| Formula | Symmetry | Case | Method | Remark | Result | measured |
|---|---|---|---|---|---|---|
| rhombohedral CoCu6 | #166 | - | DFT-LDA | - | DOS near EF (about ±0.2 eV) 0.527 states/eV per atom; spin polarization near the Fermi level -35.07 %; maximum local spin moment 1.415 Bohr magnetons | - |
| Fe6IrAl | R-3m | - | r2SCAN meta-GGA | - | total magnetic moment per atom 2.13 μB/atom | - |
| SrPtP6 | C2/m | - | r2SCAN meta-GGA | - | formation energy from the elements -0.54 eV atom⁻¹ | - |
| tetragonal Sr3Hf2Se7 | #139 | - | PET-OMat-S (machine-learned potential) | - | formation energy from the elements -1.55 eV atom⁻¹ | - |
| monoclinic Ti2ZrSiGe5 | #5 | - | DFT (PBEsol) | - | cell volume per atom 16.0 A^3/atom | - |
| Zn2GePbP4 | I-4 | - | PBE0 | - | calculated lowest direct band-gap energy E_dir 1.863 eV | - |
| triclinic C4H16B5NO11 | #1 | -1.5% (001) biaxial strain | rVV10 | doubtful: the cell isn't fully relaxed | cell volume per atom 9.1 A^3/atom | unstrained C4H16B5NO11 (P1): volume 9.50 Å³/atom (120 K, diffraction) |
| monoclinic CaCdAs | #12 | - | HSE06 hybrid DFT | - | cell volume per atom 26.0 A^3/atom | - |